Relaxed structures from a DFT study of Rh on Ti's site in BaTiO3 (R3m)

They can include metastable forms and reference structures, such as a clean host or a free molecule. Learned potentials proposed many of the starting structures, and made any amorphous part.

A periodic cell (Ba12O36RhTi11, charge -1), relaxed in r2SCAN with forces of up to 0.12 eV/Å left:
60
Lattice="-5.6797 6.5584 -4.6628 2.8399 8.198 4.6628 5.6797 6.5584 -4.6628" pbc="T T T"
Ba -0.001 13.123 -9.267
Ba 0.002 9.871 -6.966
O 1.465 12.269 -6.98
O -2.837 9.805 -6.908
O 2.845 9.799 -6.904
O 1.454 17.239 -6.917
Rh 0 13.115 -5.787
Ba -2.827 11.484 -4.666
Ba 2.836 11.485 -4.654
O -2.828 6.543 -4.589
Ba 0.001 6.545 -4.645
O 2.83 6.541 -4.592
O -4.269 9.047 -4.595
O -1.399 9.022 -4.563
O 1.403 9.019 -4.564
O 4.272 9.041 -4.595
O 0.006 11.427 -4.562
O 1.457 13.966 -4.564
O 4.242 13.963 -4.562
O 2.844 16.389 -4.564
O 1.401 18.856 -4.6
Ti 2.845 14.766 -3.555
Ti 0.002 9.817 -3.547
Ti 5.68 9.793 -3.535
Ba 0.005 3.288 -2.325
O 4.22 5.71 -2.324
Ba -2.859 8.182 -2.306
Ba 2.869 8.183 -2.307
O 5.681 8.255 -2.313
Ba 0.009 13.112 -2.311
Ba 5.672 13.11 -2.315
O -1.385 5.757 -2.236
O 1.39 5.761 -2.238
O 0.005 8.183 -2.235
O -1.443 10.668 -2.249
O 1.445 10.666 -2.236
O 4.227 10.687 -2.244
O -2.833 13.103 -2.236
O 2.836 13.104 -2.234
O -1.4 15.584 -2.232
O 1.406 15.599 -2.246
O 4.275 15.595 -2.246
Ti 0.001 6.536 -1.221
Ti -2.839 11.477 -1.23
Ti 2.838 11.488 -1.212
Ti -0.005 16.389 -1.229
Ti 5.682 16.39 -1.223
Ba 0.004 9.846 0.009
Ba 5.673 9.839 0.002
O 0.002 4.913 0.088
O 1.441 7.398 0.104
O 4.226 7.408 0.098
O 2.838 9.82 0.102
O -1.398 12.301 0.068
O 1.4 12.31 0.09
O 4.281 12.308 0.09
Ti 2.836 8.193 1.112
Ti -0.046 13.138 1.126
Ti 5.724 13.13 1.125
O 1.402 9.026 2.422

A periodic cell (Ba12O36RhTi11, charge +1, atomic moments summing to 1.9 μB), relaxed in r2SCAN with forces of up to 0.13 eV/Å left:
60
Lattice="-5.6797 6.5584 -4.6628 2.8399 8.198 4.6628 5.6797 6.5584 -4.6628" pbc="T T T"
Ba 0.004 13.12 -9.281
Ba -0.001 9.852 -6.971
O -2.838 9.822 -6.909
O 2.843 9.804 -6.895
O -1.365 12.317 -6.904
O 1.371 12.311 -6.898
O 0.005 14.749 -6.912
O 1.443 17.241 -6.906
Rh 0.002 13.115 -5.786
Ba -2.822 11.48 -4.65
Ba 2.824 11.482 -4.651
Ba 0.003 16.384 -4.658
O -2.832 6.536 -4.571
O 2.838 6.541 -4.582
O -1.389 9.028 -4.564
O 1.394 9.024 -4.574
O 4.283 9.037 -4.586
O 0.001 11.468 -4.574
O -1.398 13.947 -4.587
O 1.404 13.942 -4.581
O 4.222 13.962 -4.574
O 2.84 16.373 -4.558
O 1.399 18.878 -4.567
Ti 5.685 9.855 -3.586
Ti -0.008 9.765 -3.527
Ti 2.881 14.792 -3.535
Ba 0.002 3.277 -2.327
Ba -2.865 8.195 -2.312
O 0.001 8.203 -2.255
Ba 2.867 8.191 -2.315
Ba 0.002 13.116 -2.325
Ba 5.682 13.115 -2.325
O 4.272 15.581 -2.256
O -1.393 5.762 -2.232
O 1.399 5.768 -2.238
O -1.443 10.676 -2.236
O 1.446 10.663 -2.237
O 4.239 10.678 -2.249
O -2.834 13.104 -2.234
O 2.839 13.09 -2.237
O -1.396 15.586 -2.241
O 1.398 15.592 -2.248
Ti 2.84 11.461 -1.262
Ti 0.002 6.539 -1.242
Ti -2.842 11.483 -1.244
Ti -0.005 16.383 -1.244
Ti 5.682 16.398 -1.215
Ba -0.002 9.845 0.008
Ba 2.84 14.744 -0.002
O 1.396 2.488 0.081
O 0.002 4.907 0.087
O 1.46 7.398 0.093
O 2.847 9.811 0.1
O -1.394 12.317 0.104
O 1.391 12.312 0.093
O 4.293 12.312 0.091
Ti 2.795 8.222 1.132
Ti 0.015 13.1 1.072
Ti 5.666 13.09 1.074
O 1.41 9.024 2.405

A periodic cell (Ba12O36RhTi11, charge +3), relaxed in r2SCAN with forces of up to 0.17 eV/Å left:
60
Lattice="-5.6797 6.5584 -4.6628 2.8399 8.198 4.6628 5.6797 6.5584 -4.6628" pbc="T T T"
Ba 0 13.108 -9.294
Ba -0.005 9.852 -6.97
O -2.844 9.832 -6.91
O 2.846 9.805 -6.884
O -1.358 12.343 -6.888
O 1.369 12.339 -6.895
O -0.001 14.724 -6.911
O 1.431 17.23 -6.925
Rh 0.006 13.122 -5.782
Ti 2.834 8.296 -5.747
O -1.363 13.905 -4.655
O 1.367 13.917 -4.665
O -2.832 6.543 -4.572
Ba -0.003 6.543 -4.649
O 2.837 6.546 -4.576
O -1.371 9.047 -4.564
O 1.424 9.015 -4.605
O 4.265 9.025 -4.606
Ba -2.817 11.467 -4.645
O 0.01 11.539 -4.65
Ba 2.828 11.499 -4.632
O 4.222 13.959 -4.582
Ba 0.003 16.386 -4.644
O 2.833 16.366 -4.576
Ti 5.716 9.875 -3.556
Ti 2.974 14.84 -3.456
Ti -0.034 9.711 -3.421
Ba 0.006 3.273 -2.32
Ba -2.855 8.191 -2.3
O 0.004 8.219 -2.278
Ba 2.85 8.187 -2.282
O -1.423 10.664 -2.262
O 1.44 10.661 -2.272
O 4.238 10.667 -2.271
Ba -0.001 13.121 -2.328
O 2.826 13.087 -2.259
Ba 5.683 13.12 -2.305
O 1.391 15.588 -2.258
O 4.247 15.573 -2.279
O -1.395 5.758 -2.238
O 1.391 5.766 -2.243
O -2.822 13.079 -2.243
O -1.386 15.58 -2.249
Ti 2.84 11.462 -1.273
Ti 0.004 16.376 -1.25
Ti 0.005 6.481 -1.198
Ti -2.844 11.483 -1.233
Ba -0.002 9.854 0.03
O 1.376 2.495 0.094
O -0.005 4.917 0.067
O 1.46 7.386 0.088
O 2.852 9.797 0.086
O -1.392 12.313 0.1
O 1.394 12.303 0.075
O 4.285 12.305 0.069
O 7.074 12.315 0.088
Ti 0.043 13.097 1.06
Ti 5.64 13.076 1.063
Ti 2.708 8.274 1.208
O 1.435 9.004 2.383

A periodic cell (Ba12O36RhTi11, charge +3, atomic moments summing to 1.9 μB), relaxed in r2SCAN with forces of up to 0.10 eV/Å left:
60
Lattice="-5.6797 6.5584 -4.6628 2.8399 8.198 4.6628 5.6797 6.5584 -4.6628" pbc="T T T"
Ba 0.002 13.119 -9.27
Ba -0.001 9.873 -6.953
O -2.838 9.827 -6.909
O 2.843 9.8 -6.9
O -1.37 12.333 -6.9
O 1.374 12.331 -6.902
O -0.002 14.735 -6.919
O 1.433 17.231 -6.927
Rh 0.001 13.119 -5.78
Ti 2.835 8.299 -5.745
O 1.376 13.924 -4.651
Ba 0 16.374 -4.653
O -2.833 6.54 -4.575
Ba 0.001 6.549 -4.646
O 2.843 6.533 -4.585
O -1.376 9.041 -4.567
O 1.433 9.01 -4.607
O 4.258 9.023 -4.611
Ba -2.815 11.482 -4.649
O 0.008 11.523 -4.64
Ba 2.817 11.507 -4.64
O -1.372 13.911 -4.645
O 4.226 13.966 -4.579
O 2.836 16.375 -4.578
O 1.4 18.865 -4.581
Ti 5.719 9.865 -3.555
Ti 2.968 14.83 -3.462
Ti -0.046 9.719 -3.434
Ba 0.004 3.277 -2.318
Ba -2.863 8.181 -2.296
O 0.003 8.221 -2.281
Ba 2.86 8.182 -2.281
O -1.424 10.662 -2.264
O 1.439 10.662 -2.262
O 4.238 10.672 -2.264
Ba 0.005 13.117 -2.34
O 2.83 13.091 -2.252
Ba 5.681 13.121 -2.308
O 1.394 15.596 -2.255
O 4.245 15.57 -2.285
O -1.394 5.759 -2.239
O 1.388 5.766 -2.241
O -2.824 13.078 -2.242
O -1.388 15.58 -2.243
Ti 2.841 11.454 -1.273
Ti -0.001 6.484 -1.2
Ti -2.843 11.476 -1.229
Ti 0.005 16.378 -1.244
Ba 0.002 9.849 0.026
O 1.379 2.496 0.088
O -0.006 4.917 0.07
O 1.453 7.39 0.091
O 2.852 9.802 0.09
O -1.394 12.312 0.087
O 1.394 12.31 0.084
O 4.286 12.308 0.083
Ti 0.035 13.096 1.062
Ti 5.646 13.08 1.07
Ti 2.715 8.266 1.2
O 1.444 9 2.378

A periodic cell (Ba12O36RhTi11, charge +3, atomic moments summing to 3.6 μB), relaxed in r2SCAN with forces of up to 0.16 eV/Å left:
60
Lattice="-5.6797 6.5584 -4.6628 2.8399 8.198 4.6628 5.6797 6.5584 -4.6628" pbc="T T T"
Ba -0.001 13.111 -9.284
Ba -0.003 9.86 -6.962
O -2.839 9.83 -6.909
O 2.842 9.802 -6.896
O -1.368 12.335 -6.903
O 1.375 12.33 -6.901
O -0.001 14.732 -6.921
O 1.434 17.229 -6.927
Rh 0.005 13.123 -5.778
Ti 2.831 8.299 -5.746
O -2.836 6.542 -4.571
Ba 0 6.54 -4.645
O 2.842 6.536 -4.583
O -1.374 9.045 -4.567
O 1.432 9.011 -4.61
O 4.259 9.023 -4.61
Ba -2.818 11.482 -4.647
O 0.008 11.523 -4.643
Ba 2.827 11.505 -4.639
O -1.375 13.913 -4.644
O 1.377 13.926 -4.648
O 4.225 13.963 -4.581
Ba 0 16.38 -4.643
O 2.832 16.369 -4.585
O 1.399 18.863 -4.586
Ti 5.722 9.864 -3.549
Ti 2.965 14.828 -3.465
Ti -0.044 9.726 -3.43
Ba 0.002 3.276 -2.322
Ba -2.858 8.18 -2.291
O 0.006 8.223 -2.284
Ba 2.854 8.182 -2.278
O -1.425 10.663 -2.266
O 1.445 10.668 -2.265
O 4.235 10.671 -2.263
O -2.823 13.076 -2.25
Ba 0.001 13.122 -2.329
O 2.827 13.087 -2.259
Ba 5.68 13.126 -2.306
O 1.392 15.592 -2.253
O 4.242 15.57 -2.286
O -1.39 5.762 -2.235
O 1.39 5.767 -2.241
O -1.387 15.583 -2.245
Ti 2.842 11.457 -1.266
Ti 0.006 6.484 -1.198
Ti -2.844 11.483 -1.223
Ti 0.005 16.378 -1.248
Ba 0 9.848 0.036
O 1.38 2.495 0.09
O -0.005 4.912 0.071
O 1.454 7.39 0.088
O 2.854 9.801 0.083
O -1.394 12.309 0.087
O 1.388 12.31 0.082
O 4.291 12.309 0.08
Ti 0.029 13.099 1.066
Ti 5.654 13.081 1.073
Ti 2.714 8.265 1.201
O 1.442 9.001 2.378

A periodic cell (Ba12O36RhTi11, charge -3), relaxed in r2SCAN with forces of up to 0.15 eV/Å left:
60
Lattice="-5.6797 6.5584 -4.6628 2.8399 8.198 4.6628 5.6797 6.5584 -4.6628" pbc="T T T"
Ba 0.003 13.126 -9.297
Ba -0.003 9.866 -6.972
O 1.517 12.257 -6.985
O -2.855 9.797 -6.944
O 2.852 9.793 -6.947
O 1.437 17.228 -6.928
Rh -0.002 13.098 -5.818
Ba -0.004 6.567 -4.655
Ba -2.827 11.469 -4.672
Ba 2.832 11.498 -4.661
Ba -0.004 16.37 -4.654
O -2.83 6.532 -4.614
O 2.828 6.529 -4.624
O -4.258 9.041 -4.602
O -1.421 9.026 -4.57
O 1.414 9.016 -4.602
O 4.259 9.035 -4.62
O 0.012 11.422 -4.584
O 4.261 13.957 -4.604
O 2.853 16.397 -4.599
O 1.412 18.843 -4.618
O 1.457 13.992 -4.49
Ti 2.883 14.774 -3.553
Ti 0.028 9.835 -3.524
Ti 5.653 9.801 -3.506
Ba 0.003 3.279 -2.329
O -1.399 5.738 -2.278
O 1.392 5.742 -2.285
O 4.139 5.675 -2.32
Ba -2.858 8.186 -2.319
O 0.006 8.184 -2.27
Ba 2.861 8.182 -2.304
O 5.677 8.237 -2.344
O 1.416 10.646 -2.281
O -1.438 10.674 -2.26
O 4.259 10.656 -2.29
O -2.855 13.089 -2.268
Ba 0.009 13.131 -2.332
O 2.86 13.091 -2.264
Ba 5.68 13.107 -2.322
O 4.259 15.583 -2.263
O -1.409 15.592 -2.234
O 1.41 15.625 -2.233
Ti 0.001 6.531 -1.211
Ti -2.835 11.477 -1.214
Ti 2.849 11.509 -1.17
Ti -0.007 16.398 -1.215
Ti 5.68 16.401 -1.211
Ba 0.009 9.852 -0.001
O -1.418 12.299 0.043
O 1.427 12.298 0.04
O 4.243 12.276 0.047
O -0.003 4.921 0.05
O 1.424 7.381 0.058
O 4.231 7.429 0.134
O 2.824 9.82 0.064
Ti 2.808 8.19 1.117
Ti -0.031 13.14 1.135
Ti 5.706 13.131 1.124
O 1.42 9.006 2.401

A periodic cell (Ba12O36RhTi11, charge -2, atomic moments summing to 1 μB), relaxed in r2SCAN with forces of up to 0.11 eV/Å left:
60
Lattice="-5.6797 6.5584 -4.6628 2.8399 8.198 4.6628 5.6797 6.5584 -4.6628" pbc="T T T"
Ba -0.01 13.115 -9.28
Ba -0.013 9.88 -6.969
O 1.484 12.258 -7.003
O -2.874 9.781 -6.935
O 2.843 9.806 -6.917
O 1.451 17.23 -6.93
Rh -0.001 13.116 -5.791
Ba -2.833 11.473 -4.678
Ba 0.001 16.376 -4.655
O -2.833 6.544 -4.596
O 2.806 6.53 -4.627
Ba -0.007 6.557 -4.638
O -1.417 9.027 -4.56
O 1.41 9.02 -4.573
O 4.256 9.039 -4.602
O 0.006 11.411 -4.562
Ba 2.824 11.503 -4.643
O 4.271 13.978 -4.568
O 2.865 16.424 -4.574
O 1.53 14.028 -4.446
Ti 0.015 9.832 -3.528
Ti 5.666 9.785 -3.511
Ti 2.888 14.796 -3.536
O 4.085 5.634 -2.378
Ba -0.007 3.279 -2.326
O 1.354 5.749 -2.266
Ba -2.862 8.182 -2.303
Ba 2.854 8.178 -2.31
O 5.672 8.266 -2.341
O -1.446 10.669 -2.255
O 4.232 10.675 -2.266
Ba 0.02 13.121 -2.321
Ba 5.68 13.108 -2.324
O -1.408 5.759 -2.242
O -0.001 8.181 -2.244
O 1.43 10.657 -2.25
O -2.841 13.098 -2.241
O 2.861 13.106 -2.224
O -1.407 15.573 -2.224
O 1.416 15.631 -2.215
O 4.279 15.615 -2.228
Ti -0.007 6.522 -1.209
Ti -2.837 11.473 -1.224
Ti 2.859 11.517 -1.18
Ti -0.003 16.397 -1.219
Ti 5.683 16.402 -1.216
Ba 0.018 9.85 0.002
O 7.059 12.276 0.026
O 1.4 2.489 0.064
O -0.011 4.927 0.064
O 1.439 7.383 0.091
O 4.209 7.414 0.12
O 2.831 9.806 0.092
O -1.406 12.307 0.051
O 1.4 12.304 0.068
O 4.219 12.254 0.057
Ti 2.839 8.187 1.113
Ti -0.059 13.147 1.136
Ti 5.715 13.128 1.108
O 1.4 9.025 2.425

A periodic cell (Ba12O36RhTi11, atomic moments summing to 0.9 μB), relaxed in r2SCAN with forces of up to 0.28 eV/Å left:
60
Lattice="-5.6797 6.5584 -4.6628 2.8399 8.198 4.6628 5.6797 6.5584 -4.6628" pbc="T T T"
Ba 0.007 13.117 -9.279
Ba -0.003 9.863 -6.968
O -2.852 9.807 -6.907
O 2.838 9.82 -6.9
O 1.397 12.302 -6.929
O -0.014 14.763 -6.925
O 1.448 17.238 -6.915
Rh -0.007 13.111 -5.797
Ba -2.825 11.476 -4.664
Ba 2.813 11.483 -4.653
O -2.841 6.533 -4.562
O 2.823 6.548 -4.596
O -1.407 9.025 -4.569
O 1.389 9.041 -4.576
O 4.273 9.043 -4.591
O -0.014 11.482 -4.592
O -1.431 13.948 -4.587
O 1.452 13.965 -4.57
O 4.24 13.967 -4.571
O 2.841 16.385 -4.572
Ti 5.678 9.829 -3.563
Ti 2.856 14.77 -3.561
Ti -0.014 9.771 -3.516
O 4.212 5.712 -2.33
Ba -2.864 8.181 -2.315
O -0.005 8.212 -2.265
Ba 2.856 8.188 -2.31
O -1.442 10.674 -2.259
O 4.239 10.672 -2.258
Ba 0.004 13.111 -2.318
Ba 5.674 13.12 -2.309
O 4.276 15.598 -2.251
O -1.39 5.762 -2.23
O 1.375 5.768 -2.243
O 1.44 10.667 -2.241
O -2.834 13.1 -2.246
O 2.84 13.094 -2.242
O -1.399 15.581 -2.231
O 1.398 15.593 -2.243
Ti -0.007 6.519 -1.222
Ti -2.845 11.475 -1.236
Ti 2.857 11.486 -1.233
Ti 0.001 16.38 -1.239
Ti 5.678 16.393 -1.222
Ba 0.001 9.843 0.008
Ba 5.674 9.847 0.011
Ba 2.842 14.744 0.005
O 1.39 2.485 0.091
O -0.007 4.914 0.082
O 1.438 7.396 0.096
O 2.845 9.8 0.098
O -1.395 12.302 0.076
O 1.386 12.314 0.094
O 4.26 12.3 0.073
O 7.071 12.304 0.06
Ti 2.811 8.2 1.117
Ti -0.014 13.1 1.093
Ti 5.72 13.124 1.116
Ba 2.849 11.474 2.331
O 1.405 9.03 2.409

A periodic cell (Ba12O36RhTi11, charge +2, atomic moments summing to 2.8 μB), relaxed in r2SCAN with forces of up to 0.25 eV/Å left:
60
Lattice="-5.6797 6.5584 -4.6628 2.8399 8.198 4.6628 5.6797 6.5584 -4.6628" pbc="T T T"
Ba 0.002 13.116 -9.294
Ba -0.008 9.858 -6.973
O -2.836 9.827 -6.902
O 2.842 9.796 -6.887
O -1.364 12.332 -6.906
O 1.385 12.328 -6.899
O 0.01 14.733 -6.915
O 1.438 17.227 -6.923
Ti 2.803 8.291 -5.764
Rh 0.002 13.114 -5.783
Ba -2.823 11.481 -4.651
O -1.354 13.908 -4.652
O -2.836 6.54 -4.563
Ba -0.007 6.546 -4.649
O 2.843 6.534 -4.572
O 1.433 9.016 -4.607
O 4.267 9.02 -4.597
O -1.371 9.05 -4.569
O 0.019 11.527 -4.637
Ba 2.839 11.503 -4.637
O 1.39 13.926 -4.642
O 4.231 13.965 -4.575
Ba -0.003 16.397 -4.644
O 2.834 16.367 -4.575
O 1.4 18.869 -4.584
Ti 5.706 9.853 -3.563
Ti 2.954 14.827 -3.485
Ti -0.051 9.723 -3.43
Ba 0.004 3.277 -2.32
Ba -2.841 8.186 -2.3
O 0.008 8.227 -2.279
Ba 2.851 8.183 -2.28
O -1.421 10.668 -2.267
O 1.439 10.664 -2.269
O 4.238 10.666 -2.259
Ba 0.002 13.126 -2.317
O 2.828 13.085 -2.25
Ba 5.672 13.12 -2.308
O 1.395 15.591 -2.253
O 4.252 15.572 -2.271
O -1.392 5.758 -2.234
O 1.388 5.767 -2.238
O -2.821 13.079 -2.248
O -1.39 15.579 -2.249
Ti 2.837 11.458 -1.267
Ti -0.001 16.382 -1.258
Ti 0 6.481 -1.197
Ti -2.851 11.488 -1.232
Ba -0.007 9.854 0.024
O 1.384 2.492 0.095
O -0.002 4.919 0.074
O 1.453 7.386 0.089
O 2.852 9.799 0.087
O -1.397 12.309 0.094
O 1.393 12.305 0.086
O 4.282 12.309 0.081
Ti 0.022 13.105 1.057
Ti 5.649 13.084 1.061
Ti 2.709 8.27 1.203
O 1.443 8.998 2.375

A periodic cell (Ba12O36RhTi11, charge +5), relaxed in r2SCAN with forces of up to 0.30 eV/Å left:
60
Lattice="-5.6797 6.5584 -4.6628 2.8399 8.198 4.6628 5.6797 6.5584 -4.6628" pbc="T T T"
Ba -0.002 13.117 -9.29
Ba -0.001 9.855 -6.956
O -2.842 9.832 -6.914
O 2.847 9.81 -6.891
O -1.364 12.344 -6.882
O 1.362 12.347 -6.89
O -0.003 14.703 -6.903
O 1.429 17.234 -6.932
Rh 0.001 13.111 -5.797
Ti 2.844 8.295 -5.741
O 0.01 11.546 -4.661
O -1.348 13.887 -4.672
O 1.347 13.907 -4.687
O -2.832 6.542 -4.578
Ba 0.003 6.545 -4.649
O 2.84 6.547 -4.58
O -1.375 9.044 -4.561
O 1.428 9.016 -4.595
O 4.262 9.034 -4.609
Ba -2.808 11.472 -4.644
Ba 2.82 11.501 -4.634
O 4.208 13.963 -4.578
Ba -0.005 16.395 -4.643
O 2.826 16.379 -4.578
Ti 5.715 9.915 -3.567
Ti -0.033 9.695 -3.408
Ti 2.978 14.835 -3.434
Ba 0.011 3.275 -2.324
Ba -2.857 8.192 -2.3
O 0 8.213 -2.275
Ba 2.859 8.189 -2.287
O -1.425 10.66 -2.258
O 1.438 10.652 -2.271
O 4.245 10.666 -2.281
Ba 0.003 13.116 -2.321
O 2.828 13.084 -2.268
Ba 5.684 13.125 -2.296
O -1.389 15.575 -2.254
O 1.393 15.587 -2.263
O 4.24 15.577 -2.283
O -1.399 5.755 -2.244
O 1.391 5.767 -2.244
O -2.824 13.082 -2.243
Ti 2.841 11.451 -1.264
Ti 0 6.488 -1.207
Ti -2.841 11.471 -1.215
Ti 0.003 16.371 -1.234
Ba 0.001 9.851 0.032
O 1.383 2.502 0.091
O 0 4.925 0.063
O 1.466 7.388 0.088
O 2.856 9.794 0.077
O -1.39 12.32 0.103
O 1.401 12.3 0.066
O 4.279 12.299 0.064
O 7.072 12.323 0.099
Ti 0.063 13.078 1.06
Ti 5.618 13.069 1.067
Ti 2.705 8.273 1.225
O 1.441 9.008 2.383

A periodic cell (Ba12O36RhTi11, charge +1, atomic moments summing to 1.9 μB), relaxed in r2SCAN with forces of up to 0.26 eV/Å left:
60
Lattice="-5.6797 6.5584 -4.6628 2.8399 8.198 4.6628 5.6797 6.5584 -4.6628" pbc="T T T"
Ba -0.001 13.108 -9.278
Ba 0.002 9.858 -6.972
O -2.84 9.828 -6.902
O 2.833 9.775 -6.886
O -1.364 12.333 -6.862
O 1.412 12.291 -6.934
O -0.006 14.76 -6.943
O 1.415 17.218 -6.918
Ti 2.91 8.237 -5.821
Rh -0.006 13.113 -5.791
Ba 2.834 11.494 -4.656
O 1.323 13.891 -4.658
O -2.841 6.532 -4.582
Ba -0.016 6.549 -4.649
O 2.828 6.524 -4.56
O -1.403 9.024 -4.565
O 1.387 9.009 -4.574
O 4.242 9.007 -4.606
O -0.005 11.444 -4.575
Ba -2.842 11.477 -4.648
O 4.203 13.944 -4.575
O 2.805 16.35 -4.57
Ti -0.011 9.782 -3.547
Ti 5.713 9.844 -3.548
Ti 2.95 14.828 -3.45
Ba -0.001 3.28 -2.325
Ba -2.854 8.176 -2.301
Ba 2.849 8.184 -2.304
O 4.209 10.671 -2.251
Ba -0.02 13.113 -2.313
O 2.799 13.091 -2.256
Ba 5.673 13.107 -2.316
O 1.383 15.578 -2.264
O 4.225 15.553 -2.28
O -1.393 5.745 -2.238
O 1.393 5.756 -2.233
O -0.003 8.185 -2.245
O -1.466 10.665 -2.238
O 1.426 10.658 -2.248
O -2.856 13.085 -2.228
O -1.406 15.59 -2.232
Ti 2.815 11.46 -1.26
Ti -0.011 6.55 -1.238
Ti -2.839 11.472 -1.232
Ti -0.016 16.387 -1.243
Ba 5.665 9.828 0.014
Ba -0.007 9.851 0.013
O 1.389 2.481 0.076
O -0.012 4.881 0.1
O 1.427 7.393 0.105
O 4.224 7.399 0.084
O 2.819 9.814 0.099
O -1.414 12.299 0.091
O 1.373 12.311 0.094
O 4.267 12.307 0.081
O 7.059 12.31 0.101
Ti 2.793 8.212 1.117
Ti -0.015 13.123 1.085
Ti 5.627 13.071 1.071
O 1.39 9.011 2.417

A periodic cell (Ba26O78RhTi25, charge -1), relaxed in r2SCAN with forces of up to 0.11 eV/Å left:
130
Lattice="-2.8399 11.4772 -4.6628 -8.5196 -1.6396 -9.3255 -5.6797 6.5584 9.3255" pbc="T T T"
Ba -11.357 9.836 -13.935
O -9.921 4.109 -11.561
O -9.899 8.993 -11.638
Rh -11.36 9.836 -10.45
Ba -8.533 8.2 -9.334
O -8.52 3.25 -9.229
O -9.963 5.743 -9.226
O -11.361 8.148 -9.23
O -12.823 10.68 -9.233
O -9.898 10.682 -9.232
O -7.115 10.672 -9.228
O -14.205 13.1 -9.231
Ti -8.52 1.584 -8.213
Ti -11.358 6.545 -8.228
Ti -8.509 11.483 -8.229
O -8.521 0.045 -6.975
Ba -8.519 4.91 -6.996
Ba -11.355 9.836 -6.99
Ba -5.679 9.835 -6.981
O -9.974 2.485 -6.897
O -7.069 2.485 -6.899
O -11.365 4.903 -6.902
O -5.679 4.898 -6.895
O -12.803 7.394 -6.895
O -9.912 7.392 -6.894
O -7.121 7.39 -6.901
O -8.52 9.813 -6.902
O -12.757 12.307 -6.9
O -9.965 12.31 -6.893
Ti -11.361 3.271 -5.906
Ti -5.679 3.274 -5.908
Ti -8.501 8.204 -5.901
Ti -11.372 13.121 -5.898
Ba -8.518 1.623 -4.667
Ba -11.353 6.558 -4.66
Ba -5.679 6.566 -4.658
Ba -14.196 11.488 -4.654
Ba -8.514 11.468 -4.658
O -5.676 1.622 -4.567
O -9.914 4.109 -4.567
O -7.123 4.108 -4.565
O -4.234 4.119 -4.565
O -8.516 6.527 -4.568
O -12.756 9.03 -4.569
O -9.965 9.03 -4.569
O -7.077 9.027 -4.57
O -4.279 9.015 -4.596
O -11.359 11.445 -4.567
O -5.694 11.457 -4.595
O -15.594 13.934 -4.594
O -12.798 13.946 -4.567
O -9.914 13.948 -4.562
Ti -8.518 4.916 -3.576
Ti -2.837 4.92 -3.575
Ti -11.36 9.83 -3.571
Ti -5.633 9.858 -3.552
Ti -14.242 14.776 -3.546
O -4.247 0.832 -2.252
Ba -11.354 3.278 -2.316
Ba -5.679 3.275 -2.326
Ba -14.197 8.198 -2.317
Ba -8.513 8.196 -2.336
Ba -2.836 8.229 -2.32
O -4.3 10.631 -2.315
Ba -11.371 13.116 -2.334
Ba -5.654 13.095 -2.322
O -8.519 3.251 -2.236
O -2.847 3.251 -2.241
O -7.075 5.741 -2.231
O -4.281 5.749 -2.231
O -12.756 5.75 -2.236
O -9.958 5.753 -2.243
O -11.352 8.17 -2.245
O -5.686 8.155 -2.236
O -12.802 10.66 -2.236
O -9.924 10.67 -2.233
O -7.141 10.669 -2.237
O -14.193 13.07 -2.232
O -8.523 13.09 -2.233
O -12.74 15.591 -2.235
Ti -2.832 1.632 -1.243
Ti -11.364 6.549 -1.242
Ti -5.674 6.553 -1.245
Ti -14.203 11.456 -1.233
Ti -8.522 11.473 -1.246
Ba -8.526 4.91 0.005
Ba -2.83 4.909 0.006
Ba -11.371 9.831 0.002
Ba -5.669 9.841 -0.009
Ba -8.524 14.755 0.003
O -4.284 2.469 0.101
O -1.413 2.475 0.069
O -11.345 4.899 0.072
O -5.679 4.887 0.101
O -12.79 7.395 0.071
O -9.915 7.392 0.101
O -7.123 7.392 0.101
O -4.241 7.383 0.1
O -8.52 9.812 0.099
O -12.757 12.312 0.099
O -9.969 12.307 0.096
O -7.085 12.309 0.096
O -11.363 14.731 0.097
Ti -5.678 3.274 1.088
Ti -8.523 8.195 1.084
Ti -11.359 13.113 1.085
Ti -5.691 13.119 1.093
Ba -11.387 6.54 2.342
Ba -5.681 6.557 2.337
Ba -8.523 11.478 2.337
O -7.117 4.114 2.433
O -4.237 4.113 2.431
O -8.518 6.536 2.43
O -9.96 9.032 2.43
O -7.074 9.034 2.431
O -5.679 11.454 2.428
O -9.91 13.946 2.418
O -7.116 13.94 2.41
O -8.515 16.37 2.426
Ti -8.522 4.919 3.417
Ti -5.679 9.839 3.418
Ti -8.516 14.761 3.419
Ba -8.517 8.201 4.668
O -7.072 5.754 4.764
O -4.283 5.756 4.762
O -5.679 8.175 4.762
O -7.12 10.673 4.761
O -8.517 13.093 4.761
Ti -5.676 6.558 5.752
O -7.123 7.389 7.089
